1. tetragonal Ruddlesden-Popper Sr₃Hf₂O₇, pressurized to 6 GPa: r2SCAN calculated band gap Eg 4.32 eV
2. Ge₈SSe₅Te₂ in #6: PBE0@PBE calculated band gap Eg 1.26 eV
3. theta-Al₂O₃, ε = +2% along [001], all other strain components zero: mBJ calculated band gap Eg 6.30 eV; vs observed: unstrained Al2O3 (θ, C2/m): band gap = 7.4 eV
4. AlGaO₃ in #148, -3% (0001) biaxial strain: PBEsol calculated band gap Eg 4.44 eV; vs observed: AlGaO3 (alloy, R-3c): band gap = 6.45 eV (film, XPS energy-loss onset)
5. TiSi₂O₆ in #5, +1.5% (001) biaxial strain: HSE03 calculated band gap Eg 5.49 eV
6. Ga₂PAs in #156: LDA calculated band gap Eg 0.87 eV; vs observed: GaP0.5As0.5 (alloy, F-43m): band gap = 2.05 eV
7. WTaSe₂Te₂ in #156: LDA calculated band gap Eg 0.00 eV
8. SiO2 in C2/c, -0.75% biaxial strain in the (001) plane: PBEsol calculated band gap Eg 6.09 eV; vs observed: unstrained SiO2 (phase not stated): band gap = 9.0 eV (indirect)